Simulation summary

crystal  symmetry  case  functional  average volume per atom [Å³/atom]  observed
Li6TiMn2F18  P-3m1  -  PBE+U  11  -
TaHfS3Te  P3m1  under an applied pressure of 0.5 GPa  r2SCAN+D3(BJ)  22  -
Tl5CoF8  R-3m  -  PBE+U  23  -
ferroelectric lithium niobate  -  -1% [1-100] uniaxial strain  MACE-MPA-0+D3(BJ) (machine-learned potential)  11  unstrained LiNbO3 (R3c): volume = 10.62 Å³/atom (diffraction)